Compound & Space group & Case & Theory & Remark & Result & measured \\
\hline
orthorhombic ReNi₂Ir & Pmmn & - & DFT-r2SCAN & - & atomic volume 12.4 Å³/atom & - \\
NaInS2 & R-3m & - & an optimally tuned hybrid (PBE-based) & - & tuned short-range Fock exchange fraction α 25.3 %; mean-square spread of the Wannier orbital chosen for optimal tuning 2.45 Å² & - \\
monoclinic Eu₂(SO₄)₃ & C2 & - & DFT-r2SCAN & - & formation enthalpy -2.07 eV/atom & - \\
α-Eu₂GeS₄ & - & - & r2SCAN+rVV10 & - & atomic volume 24.0 Å³/atom & Eu2GeS4 (P21/m): volume 24.56 Å³/atom (diffraction) \\
orthorhombic Ca₂ZrTe₄ & Cmmm & - & r2SCAN+rVV10 & - & mass density 4.74 g/cm³; energy above the convex hull of competing phases 61 meV/atom; cohesive energy per atom 4.41 eV/atom & - \\
tetragonal KNi₄Al₂As₂ & I4/mmm & - & DFT-r2SCAN & - & total magnetic moment per atom 0.00 μ_B/atom & - \\
orthorhombic Ni₇O₈ & Cmmm & - & r2SCAN+U & - & atomic volume 9.5 Å³/atom & - \\
orthorhombic CaVF₇ & Imma & - & r2SCAN+rVV10 & - & atomic volume 16.2 Å³/atom & - \\
manganese metagermanate ilmenite & - & - & PBEsol+DMFT at 600 K & - & magnetic-ion share of the DOS at whichever edge of that gap has the smaller share 0.0 % & - \\
orthorhombic potassium metasilicate & Cmcm & - & DD-r2SCANH & - & DD-r2SCANH minimum direct gap minus fundamental gap 0.11 eV & - \\
rhombohedral V₇B₆S₆ & R3̄ & - & DFT-PBE & - & mass density 4.53 g/cm³; energy above the convex hull of competing phases 26 meV/atom; cohesive energy per atom 5.78 eV/atom; D(EF) 0.36 per eV per atom & - \\
KCrMoF7 & Cm & - & r2SCAN+U & - & total magnetic moment per atom 0.00 μ_B/atom & - \\
orthorhombic CaReMnB₆ & Imm2 & treated as non-magnetic & DFT-PBE & - & atomic volume 9.6 Å³/atom & - \\
monoclinic NaF₂ & P2₁/m & - & r2SCAN+rVV10 & - & total magnetic moment per atom 0.00 μ_B/atom & - \\
cubic Cs₂LiInF₆ & Fm3̄m & - & DFT-r2SCAN & - & mass density 5.08 g/cm³; energy above the convex hull of competing phases 24 meV/atom; cohesive energy per atom 4.06 eV/atom & - \\
rhombohedral gadolinium oxyfluoride & - & gap: HSE06, wavelength: 589, thickness: 500 & r2SCAN with independent particles and HSE06's gap, at 589 nm & - & refractive index n at 589 nm (below the direct band gap) 1.84; Δn at 589 nm (for hν < direct Eg) 0.025 & - \\
triclinic Na₁₃Ni₇O₂₀ & P1 & - & r2SCAN+U & - & atomic volume 10.1 Å³/atom & - \\
cubic LaRe₄Sb₁₂ & Im3̄ & - & DFT-r2SCAN & - & maximum atomic magnetic moment μ_max 0.52 μB; saturation magnetization 0.09 T; abs(P(EF)) 5 %; magnetic energy difference ΔE = E_other − EFM (lowest-energy other order) 19 meV per magnetic atom & - \\
monoclinic BiBe₂F₇ & C2/m & - & DFT-r2SCAN & - & mass density 4.01 g/cm³; cohesive energy per atom 4.69 eV/atom & - \\
KFe3VO7 & P3 & - & DFT-r2SCAN & - & formation enthalpy -1.98 eV/atom & - \\
monoclinic NaInSn₃ & P2/m & - & DFT-r2SCAN & - & atomic volume 32.7 Å³/atom & - \\
monoclinic Rb₂MnCrO₄ & Pc & - & DFT-r2SCAN & - & total magnetic moment per atom 0.38 μ_B/atom & - \\
tetragonal Yb₆Ni₃Al₇O₂₄ & I4₁/a & - & r2SCAN+U & the magnetic order is undecided & total magnetic moment per atom 0.07 μ_B/atom & - \\
tetragonal RbFeF₃ & P4/mmm & element: Fe & PBEsol+U+V (U and V by linear response) & - & highest PBEsol+U+V on-site magnetic moment 3.42 μB & - \\